Crystal; Space group; System; Functional; Result; experimental value
Sr2GaNbO6; I4/m, #87; -; DD-r2SCANH; calculated minimum direct band gap 5.768 eV; band gap = 3.8 eV (powder, diffuse reflectance)
Na2TlNbO4; I-42m, #121; ε_biax = +1% in the (110) plane; LDA; calculated minimum direct band gap 3.497 eV; -
Ca2Ga2O5; Ima2, #46; ε_biax = +1% in the (001) plane; GW (G0W0@HSE06); calculated minimum direct band gap 4.620 eV; -
HfSi5N8; I-4, #82; ε_biax = +2% in the (001) plane; B3PW91; calculated minimum direct band gap 5.101 eV; -
Ba2Sb3AsP2; P1, #1; -; HSE; calculated minimum direct band gap 1.042 eV; -
N; R-3c; -; evGW@r2SCAN; calculated minimum direct band gap 15.15 eV; N2 (Pa-3): optical gap = 8.5 eV (film, 6 K, VUV absorption)
CdBH5; C2/c; -1.5% biaxial strain in the (001) plane; LDA; calculated minimum direct band gap 2.071 eV; -
Sr2LuInTe4; P2/m; on the lattice of Sr2LaInTe4; TPSS; calculated minimum direct band gap 0.723 eV; -
MgCd2Zn3S6; P3m1, #156; +2% (11-20) biaxial strain, out-of-plane dimension fixed; evGW@r2SCAN; calculated minimum direct band gap 2.889 eV; -
C6H6AlIO2; P-1, #2; -; HSE06+D3; calculated minimum direct band gap 4.199 eV; -
PbHg3S4; P-43m; -; HSE; "calculated minimum direct band gap 2.010 eV; hole effective mass mh* harmonically averaged over directions 1.311 m0; G_Hill 7.50 GPa; Young's modulus (Voigt–Reuss–Hill average) 21.47 GPa; elastic stiffness constant C11 62.16 GPa; elastic stiffness constant C12 47.06 GPa"; -
GeO2 (germanium dioxide); I4/m, #87; -; HSE; calculated minimum direct band gap 4.919 eV; GeO2 (rutile, P42/mnm): band gap = 4.68 eV